Formula & Symmetry & System & Theory & Remark & Result & experimental value \\
\hline
CdCl2-type nickelous iodide & - & - & rev-vdW-DF2 & not the ground state & largest local spin magnetic moment μ_spin 1.198 μ_B & ordered moment = 1.6 μB (for Ni, 4.2 K, neutron diffraction) \\
orthorhombic lithium selenoindate & - & (0 1 0)-oriented surface, 12.6-Å-thick slab & GGA-PBEsol & - & calculated direct band gap 1.833 eV & bulk LiInSe2 (Pna21): band gap = 2.83 eV (300 K, UV-vis-NIR transmission) \\
InGaNAs & P3m1 & (11-20) surface, 5.6 Å film & GGA-PBE & - & conduction band minimum below the vacuum level 4.6 eV & - \\
alpha-MnTe & P63/mmc & (10-10) surface, 14.6 Å film & GGA-PBE & not the ground state & work function Φ 4.7 eV & MnTe (P63/mmc): work function = 5.14 eV (film, UPS) \\
MoCo2B4 & Immm & (001) surface, 6.2 Å film & GGA-PBEsol & - & DOS within ~0.2 eV of EF 0.645 states/eV per atom & - \\
ordered Ge0.1875Si0.8125 & R3m & - & r²SCAN & - & a-axis lattice constant 7.753 angstrom; c-axis lattice parameter 18.95 angstrom & - \\
antifluorite Mg2Ge & Fm-3m & - & HSE06@PBE & - & calculated band gap Eg 0.6 eV & band gap = 0.55 eV (cubic) \\
ZnSiCS & - & (11-20)-cut slab, slab thickness of about 8 Å, surface indexed in the ordered cell & rSCAN & - & calculated band gap Eg 1.0 eV & - \\
In2AlSb3 & P3m1 & Ga substituting for Al, 1 in 4 & GGA-PBE & - & a-axis lattice constant 4.598 angstrom; c-axis lattice parameter 11.26 angstrom; mean distance between the dopant and its 4 nearest neighbours 2.757 angstrom; per-atom volume change ΔV/V0 0.015 % & - \\
lithium zinc orthogermanate & Pc & - & GGA-PBE & - & calculated largest eigenvalue gap in the neighborhood of the Fermi level 3.287 eV; calculated HOMO-LUMO gap 3.287 eV & - \\
wurtzite magnesium telluride & P6_3mc & (11-20)-oriented surface, 13.8-Å-thick slab & PBE+D3(BJ) & - & conduction band minimum below the vacuum level 3.2 eV & - \\
Bi2TeSSe & Pm & - & MACE-MPA-0+D3(BJ) (machine-learned potential) & - & G_Hill 15.48 GPa; Hill Young's modulus EH 39.89 GPa; maximum zone-centre phonon frequency ω_max of the modelled cell 218.7 cm-1; E_mix (ref. Bi2Te2Se and Bi2S2Se, both P2/m) 24.44 meV per atom & - \\
Nb3WSi8 & Immm & neutral Si monovacancy (site 3 of 3), 36-atom supercell, elemental reference states & DFT-LDA & doubtful: it includes the strain energy of another functional's geometry & energy of formation 3.6 eV & - \\
WC-type zirconium monotelluride & - & (11-20)-oriented surface, 11.4-Å-thick slab & GGA-PBEsol & - & calculated band gap Eg 0.0 eV & - \\
tetradymite-type Bi2Te2Se & - & 2D sheet, 2 layers thick & r2SCAN+D3(BJ) & - & average distance from each atom to its closest neighbor 3.051 angstrom; thickness between the outermost atoms 17.54 angstrom; average spacing between adjacent layers 10.32 angstrom & - \\
SnSiO4 & I41/amd & (110) surface, 7.0 Å film & HSE06@PBE & - & conduction band minimum below the vacuum level 5.9 eV & - \\
HfTa2Mo2WC6 & Pm & - & GGA-PBE & - & DOS within ~0.4 eV of EF 0.393 states/eV per atom; E_mix (ref. HfTa2Mo3C6 and HfTa2W3C6, both Pm) -3.498 meV per atom & - \\
Ir3Rh & I4/mmm & (1 0 0)-oriented surface, 3.8-Å-thick slab & GGA-PBEsol & - & DOS within ~0.2 eV of EF 2.030 states/eV per atom & - \\
NbWS2Te2 & P-6m2 & P substituting for S, 12.5% P & DFT-LDA & doubtful: the cells may differ in a second way, such as a distortion that only some of them made, so their differences needn't come from the stated change & DOS within ~0.4 eV of EF 0.537 states/eV per atom & - \\
ordered Hf0.5Zr0.5Cl4 & P2 & - & PBE+D3(BJ) & - & bulk modulus B 12 GPa & - \\
ordered Cd0.5Zn0.5Cl2 & C2/m & 2D sheet, 1-layer-thick film & PBE+D3 & - & ionization energy 7.8 eV & - \\
boron monophosphide & R3m & C on the P site, 1 out of 25 & rVV10 & doubtful & net spin magnetic moment per cell 0.500 μ_B; largest local spin magnetic moment μ_spin 0.015 μ_B & - \\
LaBO3 & Pnma & (010) surface, 7.6 Å film & PBE+D3 & - & ionization energy 6.1 eV & - \\
ScGaO3 & C2/m & - & MACE-MPA-0 (machine-learned potential) & - & bulk modulus B 148 GPa & - \\